crystal & space group & case & functional & remark & calculated band gap [eV] & observed \\
\hline
F$_5$FeRb$_2$ & P4/mmm & - & B1WC & - & 3.92 & - \\
SnTiO3 & R-3c & - & HSE06 & - & 1.72 & SnTiO3 (R-3): band gap 1.82 eV (powder, diffuse reflectance) \\
ordered ZnSe$_{0.375}$Te$_{0.625}$ & P3m1 & - & optB88-vdW & - & 0.46 & - \\
Al$_2$Cu$_2$IrPt & Fmm2 & - & HSE06 & - & 0.00 & - \\
Ga$_2$InP$_5$Y$_2$ & I4mm & - & HSE06 & - & 0.00 & - \\
FeNi$_2$Ta & P4/mmm & - & HSE06 & doubtful: the cell isn't fully relaxed & 0.00 & - \\
Hf$_3$Ni$_2$P$_4$Pd$_2$ & Pm & - & r2SCAN & - & 0.00 & - \\
AgAs$_2$Sc$_3$Te$_2$ & P$\bar{4}$m2 & constrained to the AgIn$_3$As$_2$Te$_2$ lattice & HSE06 & - & 1.27 & - \\
O1-NiO$_2$ & P$\bar{3}$m1 & +1.6% strain along [1$\bar{1}$00], no Poisson relaxation & HSE06+D3 & doubtful: the k-points may have missed a band edge, or a crossing of bands & 2.54 & - \\
Bi$_3$SbSeTe$_5$ & Pm & - & HSEsol & - & 0.52 & - \\
Sc4ZrAg & P4/mmm & +2.4% biaxial strain in the (001) plane, other dimensions held & HSE06 & - & 0.00 & - \\
C6H14N4O6 & P21/c & +1.5% biaxial strain in the (100) plane & rVV10 & - & 2.98 & - \\
S$_4$SnTe & P2/m & - & DD-PBE0 & - & 1.14 & - \\
AgSbTe2 & Cmmm & on the lattice of AuSbTe2 & r2SCAN & - & 0.00 & unstrained AgSbTe2 (rocksalt, Fm-3m): band gap 0.01 eV \\
GeH3Cl & Cmc21 & at 2 GPa & LDA & - & 4.23 & - \\
AgAl$_6$Co$_2$Cu & P3m1 & - & LDA & - & 0.00 & - \\
Nb7Ru & Im-3m & +3% uniaxial strain along [001] & mBEEF & - & 0.00 & - \\
AgH$_4$NSe$_4$W & I$\bar{4}$ & - & HSE06+D3 & - & 1.93 & - \\
orthorhombic BeN$_2$Si & - & (010)-plane biaxial strain: -1.5% & HSE06 & - & 6.50 & - \\
AlGa$_2$PSb$_2$ & Imm2 & - & LDA & - & 0.64 & - \\
Cu$_3$Ir & C2/m & - & rMS-RPBEl & - & 0.00 & - \\
AlNi$_4$Ru$_3$ & Pmmm & (001)-plane biaxial strain: -1.5% & PBEsol & - & 0.00 & - \\
F$_5$W & C2/m & - & r2SCAN+D3(BJ) & - & 0.00 & - \\
Co$_7$Rh & P$\bar{6}$m2 & (11$\bar{2}$0)-plane biaxial strain: -1.2% & HSE06 & - & 0.00 & - \\